Task: estimate the PBEsol result for Pb2TiTaO6 [P4/mmm] (pressurized to 12 GPa).
Answer: unit-cell parameter a 3.918 Å, cell parameter along the c axis 7.830 Å, theoretical density 10.21 g cm⁻³, mean nearest-neighbour (NN) spacing 2.094 Å and mean distance between the lead site and the 12 closest atoms 2.773 Å

Q: What does PBE give for Ca3SiS [Pm-3m]?
A: The E_f is -0.81 eV per atom.

Task: estimate the r2SCAN result for ordered Al1.5Ga1.5N2As [P3m1] (remark: doubtful: it includes the strain energy of another functional's geometry).
Answer: E_f -0.57 eV per atom

Task: estimate the PBEsol result for LiNbO3-type InFeO3 [R3c] (remark: not the ground state).
Answer: electronic density of states near the Fermi level (within about 0.2 eV) 0.723 states/eV per atom, spin polarization ratio near the Fermi energy -66.74 % and highest spin moment of any atom 2.711 μB

Task: estimate the PBE result for AlAs [Cmcm] (remark: doubtful).
Answer: mean atomic volume 18.8 Å^3/atom
In experiments on AlAs (F-43m), the volume is 22.67 Å³/atom (diffraction).

Q: What does PBE give for SnCl4 [P2/c]?
A: The average electron effective mass is 0.72 m0.

Task: estimate the PBEsol result for Ti2TaN3 [Immm].
Answer: electronic density of states near the Fermi level (within about 0.2 eV) 0.408 states/eV per atom

Q: What does PBE+D3(BJ) give for InSbTe3 [R3m]?
A: The theoretical density is 6.680 g cm⁻³, the mean nearest-neighbour (NN) spacing is 2.985 Å, the unit-cell parameter a is 4.276 Å, the cell parameter along the c axis is 29.16 Å and the average Te-site bond length (first coordination sphere) is 3.045 Å.

Q: What does r2SCAN give for ordered AlP0.75As0.25 [Amm2] (uniaxial strain ∥ [010]: +2.4%)?
A: The mean atomic volume is 21.4 Å^3/atom.

Task: estimate the r2SCAN result for Sc2Al3B3N8 [Pm] (at 2 GPa).
Answer: harmonic average of the effective mass of holes over crystal directions 1.354 m0

Q: What does HSE06@PBE give for GaTaAs2Cl2 [Pm] (pressurized to 1 GPa)?
A: The calculated bandgap energy is 0.56 eV.

Q: What does LDA give for Ru3NiSi8 [Cmmm]?
A: The theoretical density is 5.725 g cm⁻³, the mean nearest-neighbour (NN) spacing is 2.354 Å, the unit-cell parameter a is 7.876 Å, the lattice parameter b is 11.24 Å, the cell parameter along the c axis is 3.843 Å and the mean distance between the ruthenium site and the 8 closest atoms is 2.425 Å.

Q: What does MACE-MPA-0 (machine-learned potential) give for pyrochlore AgTaO3 [Fd-3m] (-1.2% biaxial strain in the (110) plane)?
A: The strain energy per atom is 3.094 meV/atom and the average in-plane stress (tensile positive) is -2.829 GPa.

Task: estimate the PBE result for TiPt2CoSi4 [Pm] (uniaxial strain ∥ [010]: +1.5%).
Answer: unit-cell parameter a 5.432 Å, lattice parameter b 3.543 Å, cell parameter along the c axis 6.121 Å, theoretical density 8.588 g cm⁻³, mean nearest-neighbour (NN) spacing 2.408 Å and minimum first-shell distance around Co 2.331 Å

Q: What does SevenNet-l3i5 (machine-learned potential) give for PbGe [F-43m]?
A: The compression modulus is 33 GPa.

Q: What does MACE-MPA-0 (machine-learned potential) give for CoAuSi2 [Pmn21]?
A: The mean atomic volume is 14.1 Å^3/atom.

Q: What does PBE give for Ni2Si [Fm-3m] (remark: doubtful: the cell's symmetry or starting geometry may have kept it from a lower structure)?
A: The unit-cell parameter a is 5.320 Å.

Task: estimate the PBE result for Ca2Co3As4 [I4/mmm].
Answer: net spin moment 0.00 μ_B/atom

Q: What does PBE give for ordered Sn0.5Ge0.5 [P63mc] (biaxially strained by -1.2% in the (11-20) plane)?
A: The strain energy per atom is 2.741 meV/atom and the average in-plane stress (tensile positive) is -1.256 GPa.

Q: What does PET-OMat-S (machine-learned potential) give for LaAu3GeAl [P2/m]?
A: The Voigt–Reuss–Hill shear modulus is 30.10 GPa, the VRH-averaged elastic modulus E is 81.12 GPa, the Voigt-Reuss-Hill Poisson ratio ν_VRH is 0.347, the polycrystalline longitudinal elastic wave velocity v_l is 3.402 km s⁻¹, the transverse sound velocity v_t of the polycrystalline aggregate is 1.645 km s⁻¹ and the θ_D from the mean sound velocity is 200.7 K.

Task: estimate the PBE result for ordered Cd0.125Hg0.125Zn0.75S [P3m1] (+6.75% shear deformation between [11-20] and [1-100]).
Answer: average electron effective mass 0.17 m0

Task: estimate the r2SCAN result for a sheet of AlCl3 (+2% biaxial strain in its plane).
Answer: ionization potential (IP) 8.38 eV

Task: estimate the MACE-MPA-0 (machine-learned potential) result for Ag3In3SnSb [Pmm2].
Answer: mean atomic volume 24.3 Å^3/atom

Q: What does SevenNet-l3i5 (machine-learned potential) give for cubic PbTiO3 [Pm-3m] (started as Pm-3m)?
A: The E_f is -2.29 eV per atom.
When PbTiO3 (distorted CaTiO3 type, P4mm) is measured, the formation enthalpy is -286.5 kcal/mol (298 K).

Q: What does rev-vdW-DF2 give for Si3H [P-3m1] (-1% biaxial strain in the (0001) plane)?
A: The calculated bandgap energy is 0.86 eV.

Q: What does rev-vdW-DF2 give for Ru2Ni2CuAl5 [P2/m] (-1.2% uniaxial strain along [001])?
A: The calculated bandgap energy is 0.00 eV.

Q: What does r2SCAN give for BaSnZr2O6 [Pmm2] (biaxially strained by -1% in the (001) plane)?
A: The mean atomic volume is 14.6 Å^3/atom.

Task: estimate the optB88-vdW result for ordered VMoGe1.5Si2.5 [Amm2] (fixed Nb2Mo2Ge3Si5 cell).
Answer: calculated bandgap energy 0.00 eV

Q: What does PBEsol give for CsRbGe2I6 [Pm]?
A: The compression modulus is 8 GPa.

Q: What does LDA give for ScYAl2O6 [P-3m1] (biaxially strained by -2% in the (0001) plane)?
A: The harmonic average of the effective mass of holes over crystal directions is 1.181 m0.

Q: What does MACE-MPA-0+D3(BJ) (machine-learned potential) give for NbVO5 [Pnma] (+2.4% biaxial strain in the (001) plane)?
A: The mean atomic volume is 17.4 Å^3/atom.

Q: What does MACE-MPA-0 (machine-learned potential) give for Sr2ZrPbO6 [Fm-3m]?
A: The Voigt–Reuss–Hill shear modulus is 65.93 GPa, the VRH-averaged elastic modulus E is 170.7 GPa, the elastic modulus C11 is 259.1 GPa, the elastic modulus C12 is 78.17 GPa and the elastic modulus C44 is 53.25 GPa.